With rev-vdW-DF2, we obtain for tetragonal Pd3Sc2Y in #123 a formation energy of -0.90 eV per atom.

Calculations on tetragonal ScFe2MoN in #123 (same cell size and shape as MoFe2GaN) with SevenNet-l3i5 (machine-learned potential) yield a lowest optical phonon at the zone centre (negative if imaginary) of -195.2 cm⁻¹.

With DFT (PBEsol), we obtain for orthorhombic Cu2NiPt in #25 a density of states within about 0.4 eV of the Fermi level of 1.126 states/eV per atom, a spin polarisation near the Fermi level of -10.36 % and a largest spin moment on one atom of 0.161 μB.

With r2SCAN meta-GGA, we obtain for gamma-TaNO (biaxially strained by -1.2% in the (100) plane) (remark: without LO-TO splitting) a highest zone-center phonon of 971 cm⁻¹. When unstrained TaNO (P21/c) is measured, the highest zone-centre phonon is 835 cm⁻¹ (powder, Raman at ambient conditions).

Calculations on cubic calcium monoselenide in #216 with r2SCAN meta-GGA yield a lattice constant a of 6.559 Å, a density of 2.802 g/cm³, a mean distance to the nearest neighbour of 2.840 Å and a mean distance from Ca to its 4 nearest neighbours of 2.840 Å. In experiments on CaSe (cubic, Fm-3m), the density is 3.8 g/cm³ (298 K).

Calculations on monoclinic SnSi7 in #8 (biaxially strained by -1.6% in the (001) plane) with HSE06 hybrid DFT (remark: without LO-TO splitting) yield a highest zone-center phonon of 529 cm⁻¹.

With r2SCAN meta-GGA, we obtain for orthorhombic NaK2H2F in #63 a formation energy of -1.13 eV per atom.

Calculations on trigonal Al2AsSb in #156 (biaxially strained by +0.5% in the (0001) plane) with r2SCAN meta-GGA yield a strain normal to the (0001) plane of -0.210 %.

With DFT-LDA, we obtain for hexagonal AlKSi in #194 a shear modulus (Hill average) of 26.12 GPa, a Young's modulus (Hill average) of 63.57 GPa, an elastic constant C11 of 121.1 GPa, an elastic constant C12 of 38.06 GPa and an elastic constant C13 of 7.42 GPa.

With DFT (PBEsol), we obtain for orthorhombic mercury difluoride in #62 (ε_[100] = +1%, uniaxial) (remark: without LO-TO splitting) a highest zone-center phonon of 369 cm⁻¹.

Calculations on CdGaAlSTeSe2 in P1 with PET-MAD-S 1.6+D3(BJ) (machine-learned potential) yield a transverse speed of sound in a polycrystal of 2.094 km/s and an elastic Debye temperature of 233.0 K.

Calculations on B19 PdTi with rMS-RPBEl yield a formation energy of -0.61 eV per atom.